DFT results

## AlLa2Y (space group I-4m2, no. 119)
HISS results
calculated E_g: 0.00 eV

## RbMgBi (space group P4/nmm, no. 129)
B1WC results
calculated E_g: 1.13 eV

## Cu3PO4 (space group P-43m, no. 215)
PBEsol results
calculated E_g: 0.00 eV

## ordered Ba2Zn0.5Cd0.5 (space group Cmmm, no. 65)
AM05 results
calculated E_g: 0.00 eV

## Ta3N5 (space group Cmcm, no. 63), under biaxial strain of +2.25% in the (010) plane, other dimensions fixed
HISS+SOC results
calculated E_g: 2.70 eV

## InNbS4 (space group P2/c, no. 13)
r²SCAN results
calculated E_g: 0.36 eV

## ZrSnO4 (space group Cmmm, no. 65), under an applied pressure of 8 GPa
HSE06 results
calculated E_g: 4.20 eV

## Ti3MoCuNi (space group I4/mmm, no. 139), (110) in-plane biaxial strain of +1%
r2SCAN+rVV10 results
calculated E_g: 0.00 eV

## CoCuAl2 (space group Cmme, no. 67)
MN12-SX results
calculated E_g: 0.00 eV

## ordered W2CSi0.5Ge0.5 (space group P-6m2, no. 187), keeping the Ta4C2SiGe lattice
HSE06 results
calculated E_g: 0.00 eV

## MnGa4 (space group Im-3m, no. 229), under biaxial strain of +2% in the (111) plane, other dimensions fixed
PBEsol results
calculated E_g: 0.00 eV
experimental value: unstrained MnGa4 (Im-3m): band gap 0 eV (a metal, no gap)

## Ga2NAs (space group P3m1, no. 156)
r2SCANh results
calculated E_g: 0.00 eV

## ordered Cd0.5Hg0.5S (space group Pmn21, no. 31)
r²SCAN results
calculated E_g: 0.58 eV

## Tl2HSeBr (space group P21/m, no. 11)
GW (G₀W₀@HSE06) results
calculated E_g: 2.83 eV

## HfVN2 (space group P-6, no. 174)
LDA results
calculated E_g: 0.00 eV

## cubic YOF (space group F-43m, no. 216)
HSE06 results
calculated E_g: 7.47 eV
experimental value: YOF (R-3m): band gap 7.2 eV (powder)

## NbAl7 (space group P2/m)
LDA results
calculated E_g: 0.00 eV

## RbPtO6Cl (space group P312)
r2SCAN+rVV10 results
calculated E_g: 2.19 eV

## AlB2N2P (space group I-4m2, no. 119)
HSE06 results
calculated E_g: 2.10 eV

## LiNbIrIn (space group F-43m, no. 216)
HSEsol results
calculated E_g: 1.10 eV

## NiAl2 (space group I4/mcm)
r²SCAN results
calculated E_g: 0.00 eV

## TiRh5 (space group Cmmm, no. 65), uniaxially strained by -2% along [001]
PBEsol+DMFT results
calculated E_g: 0.00 eV

## ordered In0.4Al0.6N (space group R-3m, no. 166)
HSE06 results
calculated E_g: 3.56 eV

## Al7P2As3Sb2 (space group R3m, no. 160), (10-10) in-plane biaxial strain of -1.5%
PBEsol results
remark: doubtful: the gap is so narrow that the bands may be crossed or inverted
calculated E_g: 0.06 eV

## WZnAl2 (space group Fmmm, no. 69)
HSE06 results
calculated E_g: 0.00 eV

## Mg2BeHg3Se3Te3 (space group Cm, no. 8)
r2SCAN+SOC results
calculated E_g: 0.36 eV

## Mg3Cd3Se5Te (space group P3m1), -2.4% uniaxial strain along [0001], other dimensions held
mBJ results
calculated E_g: 1.77 eV

## α-Ge3N4
PBEsol0 results
calculated E_g: 4.53 eV

## V4WCr (space group P4/mmm)
SCAN+rVV10 results
calculated E_g: 0.00 eV

## CsAlMo2O8 (space group P-3m1, no. 164)
r²SCAN results
calculated E_g: 4.36 eV

## ZnMoN2 (space group P63/mmc, no. 194), under biaxial strain of +1% in the (0001) plane, other dimensions fixed
HSE12 results
calculated E_g: 1.20 eV

## ordered Ba0.5Sr0.5S0.25Se0.75 (space group Pmmm, no. 47)
HSE06 results
calculated E_g: 2.99 eV